DFT results

Zr4TlC2 (Cmcm), (130) surface
functional: DFT-r2SCAN
work function: 3.62 eV

zinc-blende ZnS, (110) surface plane
functional: r2SCAN+rVV10
ionization energy: 6.32 eV
measured: ionisation energy = 7.5 eV ((110) face, photoemission)